{"compound": "lithium aluminum ditelluride", "space_group": "I4/mcm", "method": "GW (G0W0@r²SCAN)", "computed smallest direct gap [eV]": 2.210}
{"compound": "ZrRuTe", "space_group": "F-43m", "system": "+2.4% strain along [111], no Poisson relaxation", "method": "DSH", "computed smallest direct gap [eV]": 1.286}
{"compound": "ordered Sn0.5Ge0.5S0.25Se0.75", "space_group": "Pm", "system": "biaxial ε∥ = +2%, (001) plane", "method": "DFT-r2SCAN", "computed smallest direct gap [eV]": 1.271}
{"compound": "CsYHgBr6", "space_group": "P312", "system": "under 3 GPa", "method": "GW (G0W0@PBE)", "computed smallest direct gap [eV]": 3.510}
{"compound": "ZnMg3S3Se", "space_group": "R3m", "method": "DFT-HSE06", "computed smallest direct gap [eV]": 3.309}
{"compound": "B3 magnesium telluride", "system": "+2.4% strain along [001], no Poisson relaxation", "method": "DFT-PBEsol", "computed smallest direct gap [eV]": 2.225, "measured": "unstrained MgTe (F-43m): band gap 3.5 eV (quoted in the Experimental column of Table 1)"}
{"compound": "In2Al3P2Sb3", "space_group": "R3m", "system": "at 1 GPa", "method": "DFT-HSE06", "computed smallest direct gap [eV]": 0.507}
{"compound": "GaAlN2", "space_group": "R-3m", "method": "CAM-B3LYP", "computed smallest direct gap [eV]": 7.342}